Computed values

compound & symmetry & case & functional & remark & result & experiment \\
\hline
zincblende MgTe & - & -3% (111) biaxial strain, out-of-plane dimension fixed & WC & - & calculated band-gap energy 2.5 eV & unstrained MgTe (F-43m): band gap 3.5 eV (quoted in the Experimental column of Table 1) \\
Sr4Bi2O & I4mm & - & PBEsol & doubtful & one-third of the trace of the high-frequency dielectric tensor 10.01; long-wavelength index of refraction (isotropic average) 3.163 & - \\
Pd2CuZn & C2/m & - & HSE06 & - & calculated band-gap energy 0.0 eV & - \\
Ni2AlGa & P4/mmm & - & HSE06 & - & calculated band-gap energy 0.0 eV & - \\